{"formula": "YNiGa₃", "sg": "#62", "xc": "GGA-PBE", "volume [Å³ per atom]": 17.5}
{"formula": "CuO", "sg": "#129", "expt.": "CuO (C2/c): volume = 10.13 Å³/atom (diffraction)", "xc": "rev-vdW-DF2", "volume [Å³ per atom]": 11.8}
{"formula": "ZrPCl", "sg": "#156", "xc": "PBE+D3(BJ)", "volume [Å³ per atom]": 22.8}
{"formula": "ScPb2TaO6", "sg": "P4/mmm", "case": "started as Pmmm", "xc": "GGA-PBEsol", "volume [Å³ per atom]": 13.3}